PBEsol predicts that Li2Sn5 (P4/mbm, no. 127) has a ΔEf of -0.24 eV/atom. PBE gives wurtzite gallium arsenide (+1.2% uniaxial strain parallel to [11-20]) a strain energy per atom of 1.081 meV atom⁻¹ and a σ (uniaxial, tension positive) of 1.212 GPa. PBE predicts that ScInAl4N6 (Cm, no. 8) ((001)-plane biaxial strain: +1.5%) has a calculated min. direct gap of 2.546 eV. PET-OMAD-S+D3(BJ) (machine-learned potential) gives zinc tin nitride (ZnSnN2) (P3m1, no. 156) a ΔEf of -0.04 eV/atom. PBE gives HfNbAlC (P-3m1) (+3% uniaxial strain along [0001]) an average volume per atom of 16.0 Å³ per atom. PBE predicts that Ni2SiAl (P4/mmm, no. 123) has a ΔEf of -0.53 eV/atom. r2SCAN gives C15 HfZn2 (Fd-3m) an electronic DOS in a window of about ±0.2 eV centered on the Fermi energy of 1.082 states/eV per atom, a VRH shear modulus G of 68.58 GPa, an E_VRH of 173.1 GPa, an elastic constant C11 of 210.5 GPa, an elastic constant C12 of 76.79 GPa and an elastic constant C44 of 69.77 GPa. PBE predicts that Cu2PbGeSe4 (I-4) has a ΔEf of -0.23 eV/atom. PBE predicts that WCr2B3 (Amm2, no. 38) has an average volume per atom of 9.1 Å³ per atom. HSE06@PBE gives a 2D slab of Sn2GeSe6 a calculated min. direct gap of 1.469 eV. PBE+D3(BJ) predicts that VPtSe4 (P2/m, no. 10) has a magnetic moment per atom of 0.21 μB per atom. PET-OMat-S (machine-learned potential) gives a 2D slab of AsSbSeTe2 a frequency of the lowest Γ-point optical mode (negative values denote imaginary frequencies) of 43.10 cm-1. MACE-MPA-0 (machine-learned potential) predicts that Pb3SnZr2O9 (Cmmm) (at 12 GPa) has an average volume per atom of 13.7 Å³ per atom. optB88-vdW gives platinum ditelluride (PtTe2) (P-3m1, no. 164) an incompressibility of 48 GPa. PBEsol predicts that Mg2InGa3O8 (R-3m, no. 166) (remark: doubtful) has a hole eff. mass (directional harmonic avg.) of 1.506 mₑ. PBE gives HfZr2In (Fm-3m, no. 225) a mass per unit volume of 8.889 g/cm^3, a mean nearest-neighbor separation of 3.067 Å, a cell parameter a of 7.084 Å and an average distance from the In site to its 8 nearest neighbors of 3.067 Å. PBE predicts that RhCo (Imma, no. 74) has a mass per unit volume of 10.55 g/cm^3, a mean nearest-neighbor separation of 2.609 Å, a cell parameter a of 5.253 Å, a b-axis length of 7.437 Å and a c lattice constant of 5.218 Å. PBEsol predicts that CoPdNi2Si8 (Cm, no. 8) ((001)-plane biaxial strain: -1.6%) has an average volume per atom of 13.3 Å³ per atom. PBEsol predicts that ScIn3Al2N6 (P3m1, no. 156) has an average volume per atom of 13.6 Å³ per atom. PBE+D3(BJ) predicts that AuHg3 (Pm-3m, no. 221) has a ΔEf of 0.12 eV/atom. PBEsol predicts that Cu2AgIn (F-43m, no. 216) (at the lattice parameters of Li2AgIn) has a frequency of the lowest Γ-point optical mode (negative values denote imaginary frequencies) of 68.56 cm-1. LDA gives Ba2ScTaO6 (P4/mmm, no. 123) (at the lattice parameters of Ba2AlTaO6) a calculated min. direct gap of 0.919 eV. In the lab, unstrained Ba2ScTaO6 (Fm-3m) shows a band gap of 4.66 eV (powder, diffuse reflectance). PBEsol predicts that Hf4Al2CN (P-3m1, no. 164) has a cell parameter a of 3.204 Å, a c lattice constant of 14.22 Å, a mass per unit volume of 10.43 g/cm^3, a mean nearest-neighbor separation of 2.409 Å, a distance from aluminum to the closest atom in its first coordination shell of 2.939 Å and a maximum first-shell Al–neighbour separation r_max of 3.204 Å. PET-OMat-S (machine-learned potential) gives CoCu2 (Fm-3m, no. 225) a frequency of the lowest Γ-point optical mode (negative values denote imaginary frequencies) of 169.2 cm-1.